{"compound": "hexagonal close-packed argon", "lab value": "Ar (solid, Fm-3m): band gap = 14.17 eV (Wannier exciton series limit, exciton absorption spectra)", "method": "r2SCAN+D4", "calculated min. direct gap [eV]": 9.570}
{"compound": "cesium sodium antimonide (CsNa2Sb)", "space_group": "R-3m", "method": "GGA-PBEsol", "Debye temperature from elastic wave velocities [K]": 161.7}
{"compound": "vanadium tungsten molybdenum selenide (VWMoSe6)", "space_group": "P3m1", "method": "rVV10", "B_0 [GPa]": 48}
{"compound": "C6H8N10O10", "space_group": "P-1", "system": "P = 1.5 GPa", "lab value": "C6H8N10O10 (P-1) at ambient pressure: volume = 10.11 Å³/atom (173 K, diffraction)", "method": "r2SCAN+D3(BJ)", "volume [A^3/atom]": 9.2}
{"compound": "Br2ClTl3", "space_group": "P-3m1", "method": "GGA-PBEsol", "shear modulus (VRH average) [GPa]": 7.38, "E_VRH [GPa]": 19.90, "elastic stiffness c11 [GPa]": 31.79, "elastic stiffness c12 [GPa]": 13.98, "elastic stiffness c13 [GPa]": 19.60}
{"compound": "tantalum tungsten silicide (Ta5WSi8)", "space_group": "Amm2", "method": "PET-OMAD-S (machine-learned potential)", "E_form [eV atom⁻¹]": -0.42}
{"compound": "La2PdZnSb2O2", "space_group": "P-4m2", "method": "BLYP", "density of states within about 0.2 eV of the Fermi energy [states/eV per atom]": 0.295}
{"compound": "barium lanthanum oxide (BaLa2O4)", "space_group": "Cmcm", "system": "uniaxially strained by -0.75% along [100]", "method": "r²SCAN", "calculated VBM–CBM gap [eV]": 3.06}
{"compound": "rubidium nickel manganese oxide (Rb4NiMn2O6)", "space_group": "C2/m", "method": "PBE+U", "max. atomic spin moment m_s [μB]": 3.780}
{"compound": "cesium mercury gallium fluoride (CsHgGaF6)", "space_group": "P312", "system": "+4.5% shear, axes [11-20] and [1-100]", "method": "GLLB-SC", "electron effective mass [m_0]": 1.11}
{"compound": "cobalt nickel arsenide (CoNiAs)", "space_group": "F-43m", "method": "RPA@r2SCAN", "energy per atom referenced to the P-62m structure [meV per atom]": 27.72}
{"compound": "AsHf6MnP", "space_group": "P-6", "system": "AFM, alternating (10-10) planes", "method": "optPBE-vdW", "remark": "doubtful", "magnetic moment [μB per atom]": 0.00}